With r2SCAN meta-GGA, we obtain for Al₂₂Mg₇O₄₀ (Cm) a formation energy of -3.23 eV/atom.
Calculations on Mo₂MgCaN₄ (P6₃/mmc) with HSE06 hybrid DFT yield a calculated band gap of 0.76 eV.
Calculations on Ni3GeS5 (R-3m) with r2SCAN+rVV10 yield a density of 4.70 g/cm³, an energy above competing phases of 13 meV/atom and a cohesive energy of 4.26 eV/atom.
Calculations on TiTl₄O₄ (P2₁/m) with r2SCAN meta-GGA yield a formation energy of -1.59 eV/atom.
Calculations on Pt₂Y₂Te₅ (P1̄) with r2SCAN+rVV10 yield a net magnetic moment of 0.00 μB/atom.
With HSEsol, we obtain for α-stannous tungstate a volume of 13.4 Å³/atom. In experiments on it, the volume is 13.65 Å³/atom (diffraction).
Calculations on Bi2GeTe4 (R-3m) with r2SCAN+rVV10 yield a formation energy of -0.20 eV/atom. Experimentally, it has a formation enthalpy of -0.2218 eV/atom (powder, 298 K, EMF of concentration cells).
Calculations on an Os₂Fe₂Li₂O₉(101̄2) slab (P3̄c1) with r2SCAN meta-GGA yield a surface energy of 1.16 J/m2.
With r2SCAN meta-GGA, we obtain for AlCo₂W₃ (P2/c) a density of 14.16 g/cm³, an energy above competing phases of 70 meV/atom, a cohesive energy of 6.27 eV/atom and a states at Fermi level of 0.50 per eV per atom.
With r2SCAN+rVV10, we obtain for Bi2ZrSnS6 (Pmn21) a volume of 25.4 Å³/atom.
Calculations on AlDy₂FrO₅ (P2) with r2SCAN meta-GGA (remark: 4f levels left out) yield a calculated least direct gap of 4.65 eV.
With r2SCAN+U+rVV10, we obtain for W₂TiO₇ (P2₁/c) a formation energy of -2.46 eV/atom.